Task: estimate the PBEsol result for VHf2NbO8 (space group Cmm2).
Answer: electronic DOS in a window of about ±0.4 eV centered on the Fermi energy 0.323 states/eV per atom, spin polarisation near the Fermi level 96.47 % and maximum spin magnetic moment on a single atom 1.368 μB

Task: estimate the optB88-vdW result for orthorhombic ZnSiN2 (space group Pna2_1).
Answer: average electron effective mass 0.33 m₀

Task: estimate the PET-OMat-S (machine-learned potential) result for Nb2Ru3Co3 (space group P-4m2).
Answer: formation energy -0.12 eV per atom

Q: What does r²SCAN give for α-CuInSe2 (-2% uniaxial strain along [001])?
A: The E(ε) − E(0) is 1.175 meV atom⁻¹ and the σ_uniaxial (tensile > 0) is -0.746 GPa.

Task: estimate the PET-OMat-S (machine-learned potential) result for HfZr2VN4 (space group Pmm2) (+1.2% uniaxial strain along [010]).
Answer: volume 11.4 Å³ per atom

Task: estimate the r²SCAN result for PbHgS2 (space group R-3m).
Answer: average electron effective mass 0.19 m₀

Q: What does MACE-MPA-0 (machine-learned potential) give for L12 MgAg3 (space group Pm-3m) (+1.5% biaxial strain in the (001) plane, other dimensions held)?
A: The lowest ω_opt(Γ) (< 0 if imaginary) is 83.99 1/cm.

Task: estimate the PBEsol result for Co6TiSiGe5 (space group P6mm) (+1.5% uniaxial strain along [0001]).
Answer: net spin moment 0.03 μB/atom

Q: What does revPBE give for ScInN2 (space group P4/mmm) (remark: doubtful)?
A: The hole effective mass (harmonic mean over directions) is 0.529 m₀.

Q: What does PBE give for YAl2N3 (space group P-3m1)?
A: The bulk modulus B is 200 GPa.

Task: estimate the PBEsol result for La2CdTiO6 (space group Fm-3m) (remark: doubtful).
Answer: hole effective mass (harmonic mean over directions) 0.663 m₀

Q: What does PET-OMat-S (machine-learned potential) give for Cu2MnSn (space group Ama2) (remark: not the ground state; without LO-TO splitting)?
A: The highest Γ-point phonon frequency is 226 1/cm.

Q: What does PBE+D3(BJ) give for CuZn4As3 (space group P-6m2)?
A: The electronic DOS in a window of about ±0.2 eV centered on the Fermi energy is 0.280 states/eV per atom.

Task: estimate the r²SCAN result for PdCoSi (space group P-62m).
Answer: volume 12.3 Å³ per atom

Q: What does PBEsol give for NiAs-type NiSe?
A: The lowest ω_opt(Γ) (< 0 if imaginary) is 101.7 1/cm.

Task: estimate the PBEsol+D3 result for CaMgRb2F6 (space group Fm-3m) (+1% uniaxial strain along [001]).
Answer: calculated smallest direct gap 6.529 eV

Task: estimate the r²SCAN result for TaNbAsP (space group Pmm2) (-0.8% uniaxial strain along [010]) (remark: doubtful).
Answer: electronic DOS in a window of about ±0.2 eV centered on the Fermi energy 0.129 states/eV per atom

In experiments on PbTiO3 (distorted CaTiO3 type, P4mm), the formation enthalpy is -286.5 kcal/mol (298 K).
Task: estimate the r²SCAN result for cubic PbTiO3 (space group Pm-3m) (started as Pmmm).
Answer: formation energy -2.56 eV per atom

Experiment gives Cd0.5Zn0.5S0.5Se0.5 (wurtzite, P63mc) a band gap of 2.43 eV (film, 300 K, optical transmission).
Q: What does GW (G₀W₀@LDA) give for CdZnSSe (space group P3m1)?
A: The calculated energy gap is 1.83 eV.

Q: What does PBEsol give for TaHfC2 (space group P4/mmm)?
A: The lowest ω_opt(Γ) (< 0 if imaginary) is 162.5 1/cm.

Task: estimate the LAK result for WMoS3Se (space group P3m1).
Answer: calculated smallest direct gap 1.727 eV

Task: estimate the PBE result for an atomically thin sheet of SnPtS3Se.
Answer: a-axis length 3.683 angstrom, length of lattice vector b 6.360 angstrom, average nearest-neighbour interatomic distance 2.457 angstrom and distance between the outermost atomic planes 2.818 angstrom

Measurements on YScO3 (amorphous) find a static permittivity of 17 (film).
Q: What does PBEsol give for YScO3 (space group R32)?
A: The static dielectric constant κ is 18.8.

Task: estimate the r²SCAN result for YInN2 (space group P3m1).
Answer: volume 13.6 Å³ per atom

Task: estimate the PBEsol result for Sn3Ge2Si (space group Cm).
Answer: formation energy 0.07 eV per atom

Task: estimate the MACE-MPA-0+D3(BJ) (machine-learned potential) result for KScTi2O6 (space group P4/mmm).
Answer: volume 11.3 Å³ per atom

Task: estimate the PBEsol result for L10 CoPt (spins ferromagnetic).
Answer: formation energy -0.07 eV per atom

Task: estimate the PBEsol result for HfTiGe2Si2 (space group F222).
Answer: a-axis length 4.990 angstrom, length of lattice vector b 8.542 angstrom, lattice parameter c 8.831 angstrom, volumetric mass density 7.549 g/cm³ and average nearest-neighbour interatomic distance 2.624 angstrom

Q: What does LDA give for Ga3PSb2 (space group Imm2)?
A: The lowest ω_opt(Γ) (< 0 if imaginary) is 55.88 1/cm.

Task: estimate the PBEsol+D3 result for PbCdI4 (space group P3m1).
Answer: calculated energy gap 1.82 eV

In the lab, CsTlCl3 (perovskite) shows an optical gap of 2.5 eV (approximate).
Q: What does PBEsol give for CsTlCl3 (space group Fm-3m)?
A: The calculated energy gap is 0.73 eV.

Task: estimate the PBEsol result for TiMoN2 (space group P3m1).
Answer: electronic DOS in a window of about ±0.2 eV centered on the Fermi energy 0.415 states/eV per atom and mean Fermi velocity ⟨v_F⟩ 2.492 10⁵ m/s